Task: estimate the DFT (r2SCAN) result for Cs2SbOCl5 (I4mm) (remark: doubtful).
Answer: harmonic average of the effective mass of holes over crystal directions 8.177 m₀

Task: estimate the DFT-PBEsol result for Sr2AgAuCu2Si4 (C222).
Answer: ρ 6.572 g/cc, ⟨d_NN⟩ 2.602 Å, lattice parameter a 5.995 Å, b 10.09 Å, unit-cell edge length c 6.012 Å and Au–neighbour distance averaged over the 4 closest atoms 2.490 Å

Task: estimate the DFT-PBEsol result for InAlMo2O8 (P-3m1).
Answer: lowest zone-center optical phonon frequency (negative if imaginary) 27.74 cm⁻¹, average ε_∞ 3.687, n_∞ (orientational average) 1.920 and birefringence (n_e − n_o) -0.097

Task: estimate the hybrid DFT (HSE06) result for Ga4PAsSb2 (Pmm2) (ε_[010] = -0.75%, uniaxial).
Answer: computed band-gap energy 0.69 eV

Task: estimate the rVV10 result for Mo3SSe5 (P3m1).
Answer: isotropic shear modulus μ (Hill approximation) 27.75 GPa, Young's modulus (Voigt–Reuss–Hill average) 69.85 GPa, single-crystal elastic constant C11 146.8 GPa, single-crystal elastic constant C12 9.14 GPa, single-crystal elastic constant C13 29.67 GPa and single-crystal elastic constant C33 48.57 GPa

Task: estimate the SevenNet-l3i5 (machine-learned potential) result for AuGaSe2 (I-42m).
Answer: single-crystal elastic constant C44 0.77 GPa and Hill-averaged Poisson ratio 0.349

Q: What does DFT (r2SCAN) give for potassium aurate (Cmcm) ((001) plane strained biaxially by +1.5%, remaining dimensions unchanged) (remark: without LO-TO splitting)?
A: The top zone-centre optical mode is 601 cm⁻¹.

Task: estimate the DFT-PBEsol result for Al3PAsSb (P3m1) (remark: doubtful).
Answer: static ε_r 12.1

Q: What does HSE12s give for cobalt(II) oxide (Cmc21) (remark: doubtful: it relaxed to a cell whose proportions differ from the given one's by over 8%)?
A: The maximum site-projected spin moment is 2.642 Bohr magnetons.
Experimentally, CoO (rock salt, Fm-3m) has an ordered moment of 3.7 μB (for Co).

Q: What does DFT-PBEsol give for MgHg3SSe2Te (Cm) ((100) plane strained biaxially by +2.4%, remaining dimensions unchanged) (remark: without LO-TO splitting)?
A: The top zone-centre optical mode is 292 cm⁻¹.

Task: estimate the MACE-MPA-0 (machine-learned potential) result for Cs3RbAu2Bi2 (Pm) (remark: doubtful: it relaxed to a cell whose proportions differ from the given one's by over 8%).
Answer: lowest zone-center optical phonon frequency (negative if imaginary) 21.62 cm⁻¹

Q: What does DFT (LDA) give for VWSi2C4 (P3m1) (same cell size and shape as NbWSi2C4)?
A: The near-Fermi-level density of states (DOS, window half-width ≈ 0.2 eV) is 0.353 states/eV per atom.

Q: What does PET-OMat-S (machine-learned potential) give for BaCaZn2Sn2 (P-3m1) (remark: doubtful: it relaxed to a cell whose proportions differ from the given one's by over 8%)?
A: The mean atomic volume is 28.0 Å³/atom.

Task: estimate the r2SCAN+D4 result for cubic cadmium sulfide (F-43m).
Answer: mean atomic volume 25.1 Å³/atom
In the lab, it shows a volume of 24.81 Å³/atom (diffraction).

Q: What does PET-OMat-S (machine-learned potential) give for Na2ZnSnSe3S (Cm)?
A: The isotropic shear modulus μ (Hill approximation) is 7.05 GPa, the Young's modulus (Voigt–Reuss–Hill average) is 19.69 GPa, the highest Γ-point phonon frequency of the simulation cell is 300.4 cm⁻¹, the Na2ZnSnS4–Na2ZnSnSe4 mixing energy (I-42m endmembers as reference) is 2.257 meV atom⁻¹, the Hill-averaged Poisson ratio is 0.396 and the longitudinal acoustic velocity (polycrystalline average) is 3.361 km s⁻¹.

Task: estimate the hybrid DFT (HSE06) result for InAl3P2Sb2 (Amm2).
Answer: formation energy from the elements -0.37 eV/atom